First-principles data

MgZn₃TeS₃ (Cm) was studied in HSE06 hybrid DFT, where its calculated direct band gap equals 2.89 eV.
Within r2SCAN meta-GGA, TiBeP (Pnma) is found to have a volume per atom of 11.9 Å³ per atom.
Within HSE06 hybrid DFT, GeAs₄Te₇ (P3m1) is found to have a calculated band-gap energy of 0.00 eV.
Within r2SCAN meta-GGA, SrRuSn₄ (I4/mcm) is found to have a ρ_calc of 6.86 g/cm^3, an energy relative to competing phases of 74 meV atom⁻¹, an energy of cohesion of 3.82 eV atom⁻¹ and an electronic DOS g(EF) of 0.34 per eV per atom.
La₃Ni (Pnma) was studied in r2SCAN meta-GGA, where its ρ_calc equals 6.47 g/cm^3, its energy relative to competing phases equals 0 meV atom⁻¹, its energy of cohesion equals 4.28 eV atom⁻¹ and its electronic DOS g(EF) equals 1.09 per eV per atom.
NaLuSe₂ (P3̄m1) was studied in HSE06 hybrid DFT, where its calculated direct band gap equals 3.78 eV.
TaS₄ (P2/m) was studied in r2SCAN+rVV10, where its calculated direct band gap equals 0.65 eV.
Within the learned potential PET-MAD, at its own relaxed structure and not DFT's, K2Si5O11 (P3) is found to have a MLIP-relaxed volume of 13.72 Å³ per atom, a formation energy from a machine learning potential at its own optimized geometries of -2.741 eV atom⁻¹ and a MLIP energy above competing phases (MLIP-relaxed structures) of 152 meV atom⁻¹.
Within r2SCAN meta-GGA, molybdenum monocarbide (P6₃/mmc) is found to have a ρ_calc of 8.83 g/cm^3, an energy relative to competing phases of 113 meV atom⁻¹, an energy of cohesion of 6.67 eV atom⁻¹ and an electronic DOS g(EF) of 0.31 per eV per atom. Measurements on MoC (phase not stated) find a density of 8.5 g/cm³ (pycnometry).
Within r2SCAN meta-GGA, Fe₆ZnInH₂ (P6̄m2) is found to have a maximum atomic magnetic moment μ_max of 2.48 Bohr magnetons, a saturation magnetisation μ_0M_s of 1.66 T, a magnitude of the spin polarization at the Fermi level of 34 % and an E(lowest non-FM order) − E(FM) of 51 meV per magnetic atom.
Within r2SCAN+U, TmNiO3 (P21/c) is found to have a volume per atom of 10.3 Å³ per atom. Measurements on TmNiO3 (P21/c) find a volume of 10.44 Å³/atom (diffraction).
ZrCuAl2 (R-3m) was studied in r2SCAN meta-GGA, where its volume per atom equals 16.0 Å³ per atom.
ScAuGe (P6̄m2) was studied in r2SCAN meta-GGA, where its formation energy equals -0.77 eV atom⁻¹.
Within HSE06 hybrid DFT, K2C3O7 (C2) is found to have a calculated band-gap energy of 6.96 eV.
Ti₂BO₄ (Fd3̄m) was studied in GGA-PBE, where its formation energy equals -2.52 eV atom⁻¹.
Within HSE06 hybrid DFT, RbK₃S₂ (Pn3̄m) is found to have a calculated direct band gap of 3.15 eV.
Within r2SCAN meta-GGA, Li₃AgC₄ (C2/m) is found to have a formation energy of 0.19 eV atom⁻¹.
Within r2SCAN meta-GGA, Na2IrP (P4/nmm) is found to have a magnetic moment per atom of 0.00 Bohr magnetons per atom.
PbBiO₂F (P2₁/m) was studied in HSE06 hybrid DFT, where its calculated band-gap energy equals 3.27 eV.
CrAsS (P2₁/c) was studied in r2SCAN meta-GGA, where its volume per atom equals 17.9 Å³ per atom.
Within GGA-PBE, SrRu2O6 (P-31m) is found to have a maximum atomic magnetic moment μ_max of 1.08 Bohr magnetons, a saturation magnetisation μ_0M_s of 0.00 T and an E(lowest non-FM order) − E(FM) of -91 meV per magnetic atom. Experiment gives it an ordered moment of 1.4 μB (for Ru, roughly).
strontium tantalum oxynitride (Pmc2₁) was studied in r2SCAN meta-GGA, where its ion-clamped dielectric constant (r²SCAN) equals 5.88.
CdI2-type ytterbium(II) iodide was studied in GGA-PBE, where its volume per atom equals 46.1 Å³ per atom.
Within DFT-LDA, K₅As₂O₄(N₃)₃ (P1) is found to have a magnetic moment per atom of 0.00 Bohr magnetons per atom.
Within r2SCAN+rVV10, ZrNi4P2 (P42/mnm) is found to have a ρ_calc of 7.71 g/cm^3, an energy relative to competing phases of -21 meV atom⁻¹, an energy of cohesion of 5.54 eV atom⁻¹ and an electronic DOS g(EF) of 0.82 per eV per atom.
Within r2SCAN+U, BaYFe4O7 (P1) is found to have a volume per atom of 13.9 Å³ per atom.
Within r2SCAN meta-GGA, LaAlTeO₆ (P312) is found to have a ρ_calc of 5.54 g/cm^3, an energy relative to competing phases of -26 meV atom⁻¹ and an energy of cohesion of 5.57 eV atom⁻¹.
Mg₂VB₆ (R3̄m) was studied in r2SCAN meta-GGA, where its formation energy equals -0.33 eV atom⁻¹.
K₄CuF₆ (I4/mmm) was studied in HSE06 hybrid DFT, where its volume per atom equals 17.6 Å³ per atom.
Within HSEsol, YAgSe₂ (R3̄m) is found to have a calculated direct band gap of 2.85 eV, a ρ_calc of 6.33 g/cm^3 and an energy relative to competing phases of 47 meV atom⁻¹. Measurements on YAgSe2 (orthorhombic, AgErSe2 type, P212121) find a density of 5.79 g/cm³ (X-ray density).
Ag₇Tl₃Te₄ (Pm) was studied in GGA-PBE, where its formation energy equals -0.08 eV atom⁻¹.
ScWCo₂B₂ (Pmn2₁) was studied in r2SCAN meta-GGA, where its magnetic moment per atom equals 0.00 Bohr magnetons per atom.